Calculated properties

Crystal, Space group, Case, lab value, Theory, Remark, ω_max(Γ) [cm^-1]
MgSnTe2 (magnesium tin telluride), "P4/mmm, tetragonal", -, -, MACE-MPA-0 (machine-learned potential), without LO-TO splitting, 94
Hg5SSe4, "I-4m2, tetragonal", -, -, PET-OMAD-S (machine-learned potential), without LO-TO splitting, 227
h-magnesium oxide, -, at p = 4 GPa, "MgO (rocksalt, Fm-3m) at ambient pressure: highest zone-centre phonon = 396 cm⁻¹ (single crystal, 300 K, infrared spectroscopic ellipsometry)", GGA-PBEsol, without LO-TO splitting, 553
SrZn2N2 (strontium zinc nitride), "P-3m1, trigonal", -, -, GGA-PBEsol, without LO-TO splitting, 455
cubic magnesium stannide, -, "+1.5% shear, axes [001] and [110]", "unstrained Mg2Sn (antifluorite, Fm-3m): highest zone-centre phonon = 221 cm⁻¹ (ceramic, 300 K, Raman spectroscopy)", GGA-PBE, without LO-TO splitting, 210
hexagonal InGaO3, -, at p = 3 GPa, -, PET-OMAD-S+D3(BJ) (machine-learned potential), without LO-TO splitting, 676
In3GaSe4 (indium gallium selenide), "P3m1, trigonal", -, -, PET-OMAD-S+D3(BJ) (machine-learned potential), without LO-TO splitting, 261
MgZnO2, P-3m1, +1.2% uniaxial strain along [11-20], -, GGA-PBEsol, without LO-TO splitting, 637
AlGa2N3 (aluminum gallium nitride), "Cmc2_1, orthorhombic", "uniaxial strain ∥ [010]: +3.6%, transverse dimensions constant", -, GGA-PBEsol, without LO-TO splitting, 671
Hf4Zr3N7, R-3m, -, -, PET-OMAD-S (machine-learned potential), without LO-TO splitting, 566
indium suboxide, "Pn-3m, cubic", -, -, r²SCAN, without LO-TO splitting, 326
Sr2LaTaO6, R-3, -, -, GGA-PBEsol, without LO-TO splitting, 767
half-Heusler titanium cobalt antimonide, -, at p = 4 GPa, "TiCoSb (half-Heusler, F-43m) at ambient pressure: highest zone-centre phonon = 264 cm⁻¹ (300 K, Raman spectroscopy)", r²SCAN, without LO-TO splitting, 274
Cr3GaO (chromium gallium oxide), "Pm-3m, cubic", at p = 15 GPa, -, SevenNet-l3i5 (machine-learned potential), without LO-TO splitting, 548
AgYO2 (silver yttrium oxide), "P6_3/mmc, hexagonal", -, -, GGA-PBEsol, without LO-TO splitting, 653
titanium carbide, "Fm-3m, cubic", at the lattice parameters of HfC, -, GGA-PBE, without LO-TO splitting, 311
Si5C3, P-43m, +3% biaxial strain in the (001) plane, -, PBEsol+D3, without LO-TO splitting, 664
niningerite (magnesium sulfide), -, +3% biaxial (001) strain at constant perpendicular cell length, unstrained MgS (Fm-3m): highest zone-centre phonon = 240 cm⁻¹ (infrared spectroscopy), GGA-PBE, without LO-TO splitting, 232
Ba2TiTaO6 (barium titanium tantalum oxide), "P4/mmm, tetragonal", -, -, SevenNet-l3i5 (machine-learned potential), without LO-TO splitting, 552
PtCo2Si6, Immm, -, -, PET-OMat-S (machine-learned potential), without LO-TO splitting, 396
Sn2STe, -, "atomically thin sheet, under an in-plane biaxial strain of +1%", -, GGA-PBE, without LO-TO splitting, 273
A15 Zr3Sn, Pm-3n, -, -, GGA-PBE, without LO-TO splitting, 238
SnHfO4 (tin hafnium oxide), "Cmmm, orthorhombic", -, -, GGA-PBE, without LO-TO splitting, 738
GaB5N3P3, Amm2, -, -, GFN1-xTB (tight binding), doubtful: it relaxed to a cell whose proportions differ from the given one's by over 8%; without LO-TO splitting, 1462